First-principles data

Q: What does PBEsol+DMFT give for A15 V₃Au (Pm-3n)?
A: The max. long-lived d moment (PM state) is 0.520 μ_B, the maximum instantaneous local moment of a d shell is 1.994 μ_B and the quasiparticle mass enhancement is 1.520.

Q: What does DFT (r2SCAN) give for Ag₂Zn₅Al (Pbam) (+2% (010) biaxial strain)?
A: The unit-cell parameter a is 5.769 angstrom, the b-axis lattice constant is 10.71 angstrom, the c-axis lattice parameter is 4.011 angstrom, the volumetric mass density is 7.638 g/cm3, the average distance from each atom to its closest neighbor is 2.671 angstrom and the shortest bond length from Zn to its first coordination sphere is 2.670 angstrom.

Task: estimate the DFT-PBEsol result for Fe₂InSi (P4/mmm) (collinear AFM, moments changing sign from one (100) plane to the next).
Answer: magnetic moment per atom 0.00 μB per atom

Q: What does DD-RSH-CAM give for CsScS₂ (P6₃/mmc)?
A: The computed minimum vertical band gap is 4.174 eV.

Q: What does r2SCAN+D3(BJ) give for TaPt₄S₇Se₃ (P3m1) (+6.75% [1-100]/[0001] shear strain)?
A: The density of states within about 0.4 eV of the Fermi energy is 0.188 states/eV per atom, the ΔE vs. the undeformed cell is 1.656 meV atom⁻¹ and the shear stress τ is -0.111 GPa.

Q: What does HSEsol give for Nb₂W₂CN₂ (C2) (C2-type ordering)?
A: The density of states within about 0.4 eV of the Fermi energy is 0.259 states/eV per atom.

Q: What does hybrid DFT (HSE06) give for Sr₃MnN₃ (P6₃/m) (collinear AFM, moments changing sign from one (0001) plane to the next)?
A: The maximum local spin moment is 1.866 μ_B.

Q: What does DFT-PBEsol give for Ti2ReIr2CoAl2 (P-4m2) (remark: doubtful)?
A: The maximum local spin moment is 0.204 μ_B.

Task: estimate the DFT (LDA) result for zinc-blende MgS.
Answer: average volume per atom 21.9 Å³/atom
As measured, MgS (Fm-3m) has a volume of 17.61 Å³/atom (diffraction).

Q: What does DFT (r2SCAN) give for AsSe2 (R-3m) (on the lattice of SbSe2)?
A: The density of states within about 0.2 eV of the Fermi energy is 0.704 states/eV per atom.

Q: What does DFT-PBEsol give for Nb₂Co₄AlGa (P4/mmm) (P4/mmm site ordering, fraction of unlike pairs = 67%)?
A: The magnetic moment per atom is 0.36 μB per atom.

Task: estimate the DFT-PBEsol result for B₂PAs (R3m) (under biaxial strain of +2.4% in the (10-10) plane, other dimensions fixed).
Answer: reciprocal of the direction-averaged inverse hole effective mass 0.257 m0, ΔE vs. the undeformed cell 17.38 meV atom⁻¹ and mean in-plane stress σ∥ (positive = tensile) 8.866 GPa

Q: What does DFT (LDA) give for CaTiIrAl (F-43m)?
A: The average volume per atom is 16.0 Å³/atom.

Task: estimate the M11 result for Pb₃ZnSSe₃ (Amm2) (under an applied pressure of 0.5 GPa).
Answer: computed minimum vertical band gap 5.225 eV

Q: What does r2SCAN+D3(BJ) give for C3H3FN2O3 (P21/m)?
A: The bulk modulus K is 10 GPa.

Q: What does DFT (LDA) give for ScMnPb (P4/nmm) (on the lattice of ScMnGe)?
A: The magnetic moment per atom is 0.65 μB per atom.

Task: estimate the DFT (r2SCAN) result for BaAgAl₃ (I4mm).
Answer: average volume per atom 23.5 Å³/atom

Q: What does PET-OMAD-S+D3(BJ) (machine-learned potential) give for B₇N₃P₃As (Imm2)?
A: The average volume per atom is 9.1 Å³/atom.

Task: estimate the hybrid DFT (HSE06) result for ScGe₂ (Cmcm) (remark: doubtful: it includes the strain energy of another functional's geometry).
Answer: formation energy -0.58 eV per atom

Task: estimate the DFT-PBEsol result for AuAgCl₆ (P312) (under an applied pressure of 1.5 GPa).
Answer: average volume per atom 21.8 Å³/atom

Q: What does vdW-DF3-opt1 give for Au4Ag3 (Immm) (remark: doubtful: it includes the strain energy of another functional's geometry)?
A: The formation energy is -0.06 eV per atom.

Task: estimate the PET-OMat-S (machine-learned potential) result for La₂FeHgO₆ (R-3).
Answer: polycrystalline shear modulus in the Voigt-Reuss-Hill approximation 14.81 GPa, VRH Young's modulus 42.34 GPa, single-crystal elastic constant C11 154.2 GPa, single-crystal elastic constant C12 127.1 GPa, single-crystal elastic constant C13 52.47 GPa and single-crystal elastic constant C33 147.2 GPa

Task: estimate the hybrid DFT (HSE06) result for MgZrCo2 (Fm-3m).
Answer: density of states within about 0.2 eV of the Fermi energy 0.081 states/eV per atom

Q: What does DFT (r2SCAN) give for Zr2Co2Li (Immm) (-1% uniaxial strain along [010])?
A: The average volume per atom is 15.5 Å³/atom.